First-principles data

crystal & symmetry & case & expt. & theory & remark & result \\
\hline
Cs$_{2}$Li$_{2}$SiO$_{4}$ & P$\bar{1}$ & -2.4% (100) biaxial strain & - & PBE & - & average volume per atom 16 Å3/atom \\
A15 Nb$_{3}$Ga & Pm$\bar{3}$n & - & - & MS2 & - & DOS within ~0.2 eV of E$_{F}$ 1.459 states/eV per atom \\
gold germanide Au$_{3}$Ge & Fm$\bar{3}$m & P = 10 GPa & - & r2SCAN & - & a-axis length 6.444 Å; density 16.47 g/cc; average nearest-neighbor distance ⟨d$_{NN}$⟩ 2.791 Å; distance from germanium to the closest atom in its first coordination shell 2.791 Å; maximum first-shell Ge–neighbour separation r$_{max}$ 2.791 Å; (V − V$_{0}$)/V$_{0}$ -6.368 % \\
bismuth ruthenium iron oxide Bi$_{2}$RuFeO$_{6}$ & R3 & +1% (0001) biaxial strain & - & HSE06 & doubtful & max. atomic spin moment m$_{s}$ 4.139 μ_B \\
gamma′-Fe$_{3}$NiN & - & - & saturation moment per atom 1.43 μB (powder) & revTPSS & - & net spin moment 1.6 μ_B/atom \\
silver tantalum niobium oxide Ag$_{2}$TaNbO$_{6}$ & R3 & +3% (0001) biaxial strain & - & PBE & - & theoretical E$_{g}$^dir 2.022 eV \\
Mo2V2S7Se & Pm & -1% uniaxial strain along [001] & - & LDA & - & DOS within ~0.4 eV of E$_{F}$ 0.412 states/eV per atom; max. atomic spin moment m$_{s}$ 0.000 μ_B; spin polarisation in the vicinity of the Fermi level -15.66 % \\
delta-MoN & P63mc & - & - & TPSS & - & DOS within ~0.4 eV of E$_{F}$ 0.393 states/eV per atom \\
sodium silver chloride NaAgCl$_{2}$ & P$\bar{3}$m1 & -2.25% (0001) biaxial strain & - & HSE06@PBE & - & theoretical E$_{g}$^dir 3.133 eV \\
ZnSn$_{3}$ intermetallic & P6$_{3}$/mmc & - & - & PBEsol & - & heat of formation 0.1 eV/atom \\
Ag$_{3}$Pt intermetallic & Pm$\bar{3}$m & fixed Ag$_{3}$In cell & - & PET-OMat-S (machine-learned potential) & - & polycrystalline P-wave velocity 2.770 km/s; transverse acoustic velocity v$_{T}$ in polycrystalline form 1.352 km/s; Debye temperature from elastic wave velocities 169.5 K \\
barium manganese iron oxide Ba$_{4}$MnFeO$_{6}$ & Cc & - & - & PBE+U & - & max. atomic spin moment m$_{s}$ 4.440 μ_B \\
Ag$_{2}$SiTe$_{3}$ & Cc & fixed Ag$_{2}$GeTe$_{3}$ cell & - & PBEsol & - & theoretical VBM–CBM gap 0.2 eV \\
titanium disulfide & I$\bar{4}$2d & P = 0.5 GPa & - & PBEsol & - & (V − V$_{0}$)/V$_{0}$ -3.363 % \\
copper cadmium zinc oxide CuCdZn$_{2}$O$_{4}$ & Amm2 & - & - & PBE & - & density 5.496 g/cc; average nearest-neighbor distance ⟨d$_{NN}$⟩ 1.996 Å; a-axis length 3.314 Å; unit-cell parameter b 8.036 Å; lattice constant c 8.410 Å; mean bond length between the Cu site and its 4 nearest neighbours 2.032 Å \\
scandium niobate & P$\bar{4}$m2 & - & - & revPBE & - & average volume per atom 11 Å3/atom \\
BiSbSeTe$_{2}$ & - & atomically thin sheet & - & r2SCAN & - & theoretical VBM–CBM gap 1.0 eV \\
cadmium manganese telluride CdMn$_{3}$Te$_{4}$ & P$\bar{3}$m1 & +1% uniaxial strain parallel to [11$\bar{2}$0] & - & SevenNet-0 (machine-learned potential) & not the ground state & total energy per atom referenced to zero strain 0.270 meV/atom; axial stress under uniaxial loading (tensile positive) 0.358 GPa \\
CsCl-type cobalt monosilicide & Pm$\bar{3}$m & P = 1.5 GPa & - & r2SCAN & - & net spin moment 0.5 μ_B/atom \\
indium aluminum phosphide In$_{3}$AlP$_{4}$ & R3m & +1% (0001) biaxial strain & - & PBEsol & - & total energy per atom referenced to zero strain 2.160 meV/atom; mean in-plane stress σ$_{∥}$ (positive = tensile) 1.441 GPa \\
MgScGaSnN$_{4}$ & Pm & - & - & PBEsol & - & a-axis length 5.360 Å; unit-cell parameter b 3.369 Å; lattice constant c 5.903 Å; density 4.887 g/cc; average nearest-neighbor distance ⟨d$_{NN}$⟩ 2.013 Å; interaxial angle β in the conventional cell 90.19 ° \\
mercury zinc selenide HgZnSe$_{2}$ & P3m1 & - & - & PBEsol & - & heat of formation -0.4 eV/atom \\
Pb2RuTaO6 & P4/mmm & - & - & LDA & - & DOS within ~0.2 eV of E$_{F}$ 0.368 states/eV per atom; spin polarisation in the vicinity of the Fermi level -22.08 %; max. atomic spin moment m$_{s}$ 0.564 μ_B \\
NaBiHfTiO$_{6}$ & F$\bar{4}$3m & - & - & MACE-MPA-0 (machine-learned potential) & - & average volume per atom 13 Å3/atom \\
AgBr & F-43m & - & AgBr (phase not stated): smallest direct gap 4.44 eV (4.2 K, exciton peak plus binding energy, optical absorption) & MS2 & - & theoretical E$_{g}$^dir 1.353 eV \\
CaMg$_{4}$La intermetallic & F$\bar{4}$3m & - & - & PBE & - & DOS within ~0.2 eV of E$_{F}$ 0.653 states/eV per atom \\
CaHfO2S & P4/mmm & - & - & GW (G₀W₀@PBEsol) & - & theoretical VBM–CBM gap 3.5 eV \\
ZnSnO2 & P4mm & - & - & LDA & - & theoretical VBM–CBM gap 1.4 eV \\
HfZr2SnS8 & C2/m & +3% biaxial strain in the (001) plane & - & PET-OMAD-S+D3(BJ) (machine-learned potential) & - & total energy per atom referenced to zero strain 11.68 meV/atom; mean in-plane stress σ$_{∥}$ (positive = tensile) 2.829 GPa \\
K$_{2}$BrI & P4/mmm & +2.25% shear deformation between [100] and [001] & - & CHGNet 0.3.0 (machine-learned potential) & - & total energy per atom referenced to zero strain 0.045 meV/atom; shearing stress (τ) 0.017 GPa \\
praseodymium cuprate & I4/mmm & - & - & PBEsol & - & net spin moment 0.5 μ_B/atom \\
indium gallium nitride InGa$_{2}$N$_{3}$ & P6$_{3}$mc & +3% axial strain along [11$\bar{2}$0] at fixed cross-section & - & PBEsol & - & total energy per atom referenced to zero strain 8.532 meV/atom; axial stress under uniaxial loading (tensile positive) 7.697 GPa \\